Computed values

Nb4TeSe [Imma]; HSE06+D3(BJ); mean atomic volume: 18.8 A^3/atom
WZn [P21/m]; PET-MAD-S 1.6 (machine-learned potential); mean atomic volume: 14.8 A^3/atom
SnSiO4 [I-4], -2.4% uniaxial deformation along [100]; r2SCAN meta-GGA; mean atomic volume: 17.5 A^3/atom
ScZr2Al [P4/mmm]; SevenNet-l3i5 (machine-learned potential); mean atomic volume: 21.2 A^3/atom
Ag2GeTe2S [Cmc21], 3 GPa; rev-vdW-DF2; mean atomic volume: 26.9 A^3/atom
NaLaSn2O6 [R3]; SevenNet-l3i5 (machine-learned potential); mean atomic volume: 13.3 A^3/atom
rhombohedral KNbO3 [R3m]; BLYP; mean atomic volume: 13.9 A^3/atom [expt.: KNbO3 (P4mm): volume = 12.98 Å³/atom (diffraction)]
Ag2CdSiSSe3 [Cm], +1% biaxial strain parallel to (001); r2SCAN meta-GGA; mean atomic volume: 24.9 A^3/atom
Sr4Se2BrCl3 [Cm]; r2SCAN meta-GGA; mean atomic volume: 31.5 A^3/atom
SrVO2 [C2/m]; HSE06 hybrid DFT; mean atomic volume: 12.9 A^3/atom
Pd2InGa [P4/mmm]; vdW-DF-cx; mean atomic volume: 16.2 A^3/atom
Zn5Se4Te [R3m]; SevenNet-0 (machine-learned potential); mean atomic volume: 24.7 A^3/atom